{"formula": "FIrS", "sg": "P3m1, trigonal", "xc": "DD-RSH-CAM", "calculated E_g [eV]": 2.50}
{"formula": "KAgTe", "sg": "P-6m2", "xc": "HSE06", "calculated E_g [eV]": 1.16}
{"formula": "ordered Mg0.75Zn0.25Se", "sg": "Amm2, orthorhombic", "case": "-1% biaxial strain in the (010) plane", "xc": "HSE06", "calculated E_g [eV]": 3.20}
{"formula": "potassium metaniobate (KNbO3)", "sg": "P4mm, tetragonal", "case": "+2% uniaxial strain along [001], other dimensions held", "xc": "LDA (VWN)", "calculated E_g [eV]": 1.53}
{"formula": "CrMoW2", "sg": "Fm-3m, cubic", "case": "on the lattice of V2MoCr", "xc": "r2SCAN", "calculated E_g [eV]": 0.00}
{"formula": "La2O2BrI", "sg": "P4mm", "xc": "HSE06+D3(BJ)", "calculated E_g [eV]": 4.75}
{"formula": "SrAl4S7", "sg": "C2/c", "case": "+2% uniaxial strain along [010]", "xc": "DD-RSH-CAM", "calculated E_g [eV]": 4.71}
{"formula": "Cu3HgTi4", "sg": "I4/mmm, tetragonal", "xc": "LDA", "calculated E_g [eV]": 0.00}
{"formula": "RbLaTl2I6", "sg": "R3", "xc": "SCAN", "calculated E_g [eV]": 3.42}
{"formula": "barium calcium tungsten oxide (Ba2CaWO6)", "sg": "I4/m, tetragonal", "xc": "TASK", "calculated E_g [eV]": 3.89, "measured": "optical gap = 3.6 eV (at room temperature, from the onset of optical absorption)"}
{"formula": "GaInLi2Se4", "sg": "I-4, tetragonal", "case": "at 1.5 GPa", "xc": "SCAN+rVV10", "calculated E_g [eV]": 2.44}
{"formula": "AgBa2CCo", "sg": "P4/mmm, tetragonal", "xc": "HSE06", "calculated E_g [eV]": 0.00}